Computed values

compound, space group, system, measured, functional, remark, result
MgLaPt2Al2(10-10) surface, P-3m1, 11.4 Å slab, -, PBEsol, -, specific surface energy 1.7 J m⁻²
Y5CS5(100) surface, C2/m, 11.5 Å slab, -, LDA, -, workfunction 3.7 eV
Au2Ag3, I4/mmm, "Ag-site Ni (next to 4 Ag and 8 Au), substituted fraction x = 1/15", -, HSE06, doubtful: it includes the strain energy of another functional's geometry, energy of substitution 0.8 eV
CsLiSeO4, F-43m, -, -, r²SCAN, -, ΔE_f -1.6 eV/atom
RbUO3, Pm-3m, "K substituting for Rb, 1 in 8", -, HSE06, -, calculated energy separation between the highest filled and lowest empty states 3.402 eV; net spin magnetic moment per cell 8 μ_B; maximum spin magnetic moment on a single atom 0.877 μ_B
BaMnFeP2, -, "(100) film, roughly 8 Å in thickness, outermost Mn sites occupied by V", -, HSE06, -, net magnetic moment μ 1.1 μ_B/atom
K2Li2HfSe4, C2/m, "neutral vacant K site, 27-atom supercell, referenced to the pure elements", -, HSE06, doubtful: it includes the strain energy of another functional's geometry, formation energy 3.3 eV
UPtAl, P-62m, -, "ordered moment = 1.16 μB (for U, 2 K, polarized neutron diffraction)", LDA, -, D(E) averaged from about 0.2 eV below to about 0.2 eV above E_F 1.834 states/eV per atom; spin polarisation in the vicinity of the Fermi level 68.86 %; maximum spin magnetic moment on a single atom 1.672 μ_B